According to GGA-PBE, Al2AsP in No. 156 (m/n superlattice, m = 2, n = 2) has an atomic volume of 22.1 Å³/atom.
At the GGA-PBEsol level, ZrTaCN in No. 123 shows an atomic volume of 11.4 Å³/atom.
At the GGA-PBEsol level, GaAlSbAs in No. 8 (m/n superlattice, m = 2, n = 2) shows an atomic volume of 25.8 Å³/atom.
At the PET-MAD-S 1.6 (machine-learned potential) level, LiScSeS in No. 187 (m/n superlattice, m = 1, n = 1) shows an atomic volume of 22.2 Å³/atom.
At the PBE+SOC level, NbW in No. 129 (m/n superlattice, m = 4, n = 4) shows an atomic volume of 17.0 Å³/atom.
At the GFN1-xTB (tight binding) level, Al2Ga2P2AsSb in P-4 (2 + 2 superlattice) shows an atomic volume of 23.1 Å³/atom.
According to GGA-PBEsol, Mg3Sb2As2P2 in No. 111 (m/n superlattice, m = 2, n = 2) has an atomic volume of 26.5 Å³/atom.
According to GGA-PBEsol, Li2AgBi in No. 216 has an atomic volume of 19.1 Å³/atom. As measured, it has a volume of 19.10 Å³/atom (diffraction).
At the r²SCAN level, CuRuRhNiAl4 in Pm (2 + 2 superlattice) shows an atomic volume of 12.8 Å³/atom.
According to EAM (force field), L12 Ni3Fe in No. 221 has an atomic volume of 11.1 Å³/atom. Experimentally, Ni3Fe (Pm-3m) has a volume of 11.14 Å³/atom (diffraction).
At the MACE-MPA-0 (machine-learned potential) level, SnPbZrRuO6 in R3m (1 + 1 superlattice) shows an atomic volume of 14.0 Å³/atom.
According to GGA-PBEsol, MgCdZn2O4 in No. 6 (m/n superlattice, m = 2, n = 2) has an atomic volume of 12.9 Å³/atom.
According to rev-vdW-DF2, PbSnTeSe in No. 123 has an atomic volume of 32.3 Å³/atom.
At the PET-OMat-S+D3(BJ) (machine-learned potential) level, MgSn2I3Br3 in P31m (1 + 1 superlattice) shows an atomic volume of 34.6 Å³/atom.
At the PET-OMAD-S (machine-learned potential) level, Al3Ga3Sb2As4 in Pc (2 + 2 superlattice) shows an atomic volume of 24.8 Å³/atom.
According to PET-OMat-S (machine-learned potential), rutile VO2 in P42/mnm (remark: doubtful: it relaxed to a cell whose proportions differ from the given one's by over 8%) has an atomic volume of 10.3 Å³/atom. Experiment gives it a volume of 9.77 Å³/atom (diffraction).
According to GFN1-xTB (tight binding), GaAs has an atomic volume of 24.1 Å³/atom. In the lab, it shows a volume of 22.59 Å³/atom (diffraction).
At the r²SCAN level, C15 SrPd2 shows an atomic volume of 20.3 Å³/atom. As measured, it has a volume of 19.77 Å³/atom (diffraction).
According to GGA-PBEsol, MgLaScO4 in P4/nmm (2 + 2 superlattice) has an atomic volume of 12.1 Å³/atom.
According to GGA-PBEsol, W4GeSi7 in No. 44 has an atomic volume of 13.6 Å³/atom.
At the GGA-PBE level, HfTiN2 in No. 12 shows an atomic volume of 10.8 Å³/atom.
According to SevenNet-0+D3(BJ) (machine-learned potential), AlGaAs2 in No. 156 (m/n superlattice, m = 2, n = 2) has an atomic volume of 22.9 Å³/atom.
According to r²SCAN, Pd2BiSn in P-6m2 has an atomic volume of 21.3 Å³/atom.
At the PBE+D3(BJ) level, WMoS2Te2 in P3m1 shows an atomic volume of 20.3 Å³/atom.